Computed values

- tetragonal Cs<sub>2</sub>SeF<sub>4</sub>Cl<sub>2</sub> (I4/m), (101) surface, 17.4 Å film: DFT (LDA) (remark: doubtful: it includes the strain energy of another functional's geometry) surface energy σ 0.12 J m-2
- HfPd4Te5Se5 (P3m1): DFT (LDA) electronic density of states near the Fermi level (within about 0.4 eV) 0.436 states/eV per atom
- tetragonal ordered InP<sub>0.4</sub>As<sub>0.6</sub> (I-4m2), (100) surface, 6.4 Å film: r2SCAN+D4 calculated smallest direct gap 1.233 eV; vs observed: InP0.4As0.6 (alloy, F-43m): band gap = 0.79 eV (film, 77 K, photoluminescence)
- NaTlCdTe2 (C2/m), Bi substituting for Cd, 1 in 6: vdW-DF (remark: doubtful: it includes the strain energy of another functional's geometry) energy of substitution 1.43 eV
- Ta6W5Mo (Immm), (010) surface, 6.8 Å film: HISS electronic density of states near the Fermi level (within about 0.2 eV) 0.694 states/eV per atom
- tetragonal HfPt<sub>2</sub>Ni (P4/mmm), substitutional iron impurity at the hafnium site, 1 in 8: DFT-PBEsol electronic density of states near the Fermi level (within about 0.4 eV) 0.406 states/eV per atom, spin polarization near the Fermi level -29.88 %, net spin magnetisation per cell 4.79 μB, max. atomic spin moment m<sub>s</sub> 3.408 μB
- tetragonal Cs<sub>4</sub>TeHI (I4mm), neutral vacancy on the cesium sublattice (next to 1 H), 35-atom cell: r2SCAN+D3(BJ)-ATM net spin magnetisation per cell 1 μB, max. atomic spin moment m<sub>s</sub> 0.214 μB
- anti-CdI2-type Ti<sub>2</sub>O (P-3m1), substitutional fluorine impurity at the oxygen site, 1 in 9: r2SCAN+rVV10 energy of substitution 2.15 eV
- orthorhombic RuWO<sub>5</sub> (Pmma), (110) surface, 4.0 Å film: DFT-PBEsol surface energy σ 1.41 J m-2
- monoclinic AuAlSeS (Cm): SG4 formation energy from the elements -0.56 eV/atom
- orthorhombic HfW<sub>2</sub>TiO<sub>8</sub> (Imm2), neutral hafnium-on-tungsten antisite defect (site 1 of 2), 36-atom cell: hybrid DFT (HSE06) electronic density of states near the Fermi level (within about 0.4 eV) 0.166 states/eV per atom
- Cd5S3Te2 (R3m): PET-MAD-S 1.6 (machine-learned potential) (remark: without LO-TO splitting) highest Γ-point phonon frequency 288 cm-1